Simulation summary

| Formula | Symmetry | Case | Functional | Remark | Result | observed |
|---|---|---|---|---|---|---|
| wurtzite ZnS | P63mc | -2% uniaxial strain along [0001] | vdW-DF | - | harmonic average of the effective mass of holes over crystal directions 0.421 m_0; E(ε) − E(0) 2.227 meV/atom; σ_uniaxial (tensile > 0) -1.760 GPa | unstrained ZnS (P63mc): hole mass 0.49 m_e (in the basal plane, top) |
| BPSe₄ | I4̄ | - | DFT (LDA) | - | harmonic average of the effective mass of holes over crystal directions 0.348 m_0; Voigt–Reuss–Hill shear modulus 21.27 GPa; Young's modulus (Voigt–Reuss–Hill average) 52.99 GPa; elastic tensor component C11 65.76 GPa; elastic tensor component C12 0.89 GPa | - |
| HAlO2 | Pmn21 | +1.5% biaxial strain in the (001) plane | r²SCAN+rVV10 | doubtful | harmonic average of the effective mass of holes over crystal directions 1.159 m_0 | - |
| HfSiC₂ | P3m1 | - | TASK | - | harmonic average of the effective mass of holes over crystal directions 1.069 m_0 | - |
| SnSiO₄ | I4̄ | -2.4% uniaxial strain along [001] | GLLB-SC | doubtful | harmonic average of the effective mass of holes over crystal directions 5.158 m_0 | - |
| Li2CAs2 | I4/mmm | - | DFT-PBEsol | doubtful | harmonic average of the effective mass of holes over crystal directions 0.204 m_0 | - |
| chalcopyrite CuGaTe2 | I-42d | - | PBEsol+D3(BJ) | - | harmonic average of the effective mass of holes over crystal directions 0.117 m_0 | CuGaTe2 (I-42d): hole mass 0.65 m_e (powder, doped, 300 K, density-of-states mass from measured Seebeck and Hall data) |
| NaInO₂ | R3̄m | +1% uniaxial strain along [0001], other dimensions held | DFT (LDA) | doubtful | harmonic average of the effective mass of holes over crystal directions 1.401 m_0 | - |
| alpha-BeSO₄ | - | -1.2% biaxial strain in the (001) plane | DFT-PBEsol | doubtful | harmonic average of the effective mass of holes over crystal directions 4.240 m_0 | - |
| B1 NaI | - | at 0.5 GPa | DFT-PBE | - | harmonic average of the effective mass of holes over crystal directions 0.785 m_0 | - |
| GaAlN₂ | P3m1 | -1.2% biaxial strain in the (0001) plane | optB88-vdW | - | harmonic average of the effective mass of holes over crystal directions 0.579 m_0; E(ε) − E(0) 3.854 meV/atom; ⟨σ_∥⟩ (tension positive) -5.328 GPa | - |
| CsSnAs | P6₃mc | - | DFT (LDA) | - | harmonic average of the effective mass of holes over crystal directions 0.210 m_0; Voigt–Reuss–Hill shear modulus 18.17 GPa; Young's modulus (Voigt–Reuss–Hill average) 45.62 GPa; elastic tensor component C11 53.08 GPa; elastic tensor component C12 20.94 GPa | - |
| BeTe | F4̄3m | +1% uniaxial strain along [111] | DFT-PBEsol | - | harmonic average of the effective mass of holes over crystal directions 0.278 m_0; Voigt–Reuss–Hill shear modulus 40.97 GPa; Young's modulus (Voigt–Reuss–Hill average) 99.95 GPa; E(ε) − E(0) 0.711 meV/atom; σ_uniaxial (tensile > 0) 1.184 GPa | - |
| GeSiO₄ | I4̄ | - | DFT (LDA) | doubtful | harmonic average of the effective mass of holes over crystal directions 3.643 m_0 | - |
| wurtzite AlAs | P63mc | - | DFT-PBE | - | harmonic average of the effective mass of holes over crystal directions 0.270 m_0 | - |
| SnGeO₄ | Cmmm | - | DFT-PBEsol | - | harmonic average of the effective mass of holes over crystal directions 1.339 m_0 | - |
| K₂CaMgF₆ | Fm3̄m | - | DFT-PBEsol | doubtful | harmonic average of the effective mass of holes over crystal directions 3.202 m_0 | - |
| B1 CsF | - | - | DFT-PBE | - | harmonic average of the effective mass of holes over crystal directions 2.180 m_0; Voigt–Reuss–Hill shear modulus 9.53 GPa; Young's modulus (Voigt–Reuss–Hill average) 24.84 GPa; elastic tensor component C11 37.63 GPa; elastic tensor component C12 12.72 GPa | shear modulus 9.61 GPa (NaCl structure, polycrystal, 298 K, Voigt-Reuss-Hill average of single-crystal constants, from single-crystal elastic constants), Young's modulus 25.41 GPa (NaCl structure, polycrystal, 298 K, Voigt-Reuss-Hill average of single-crystal constants, from single-crystal elastic constants), C11 44.06 GPa (NaCl structure, single crystal, 298 K, adiabatic, ultrasonic), C12 13.8 GPa (NaCl structure) |
| rutile SnO2 | P42/mnm | at 1.5 GPa | DFT-PBEsol | - | harmonic average of the effective mass of holes over crystal directions 1.374 m_0; Voigt–Reuss–Hill shear modulus 88.08 GPa; Young's modulus (Voigt–Reuss–Hill average) 230.2 GPa; elastic tensor component C11 235.7 GPa; elastic tensor component C12 171.2 GPa | SnO2 (P42/mnm) at ambient pressure: shear modulus 101.8 GPa (single crystal, average of measured elastic constants), Young's modulus 263 GPa (298 K), C12 177.2 GPa (single crystal); SnO2 (cassiterite (rutile structure), P42/mnm) at ambient pressure: C11 261.7 GPa (298 K) |
| ZB InP | - | -2.25% uniaxial strain along [001] | DFT-PBE | - | harmonic average of the effective mass of holes over crystal directions 0.121 m_0 | unstrained InP (sphalerite, F-43m): hole mass 0.4 m_e |
| Tl₂Bi₂TeSe₃ | Cm | - | DFT-PBE | - | harmonic average of the effective mass of holes over crystal directions 0.181 m_0; energy relative to the composition-weighted average of TlBiSe₂ and TlBiTe₂ in their R3̄m forms 5.842 meV/atom | - |
| NaNCO | R3m | at 2.5 GPa | SCAN | doubtful: the cell isn't fully relaxed | harmonic average of the effective mass of holes over crystal directions 2.081 m_0 | - |
| Ge2STe | R3m | - | LDA (VWN) | - | harmonic average of the effective mass of holes over crystal directions 0.218 m_0 | - |
| zinc-blende CdS | F4̄3m | -3.6% biaxial strain in the (001) plane | DFT-PBEsol | - | harmonic average of the effective mass of holes over crystal directions 0.254 m_0; Voigt–Reuss–Hill shear modulus 15.76 GPa; Young's modulus (Voigt–Reuss–Hill average) 43.84 GPa; E(ε) − E(0) 10.40 meV/atom; ⟨σ_∥⟩ (tension positive) -1.908 GPa | unstrained CdS (P63mc): hole mass 0.8 m_e (300 K), shear modulus 15 GPa, Young's modulus 42 GPa |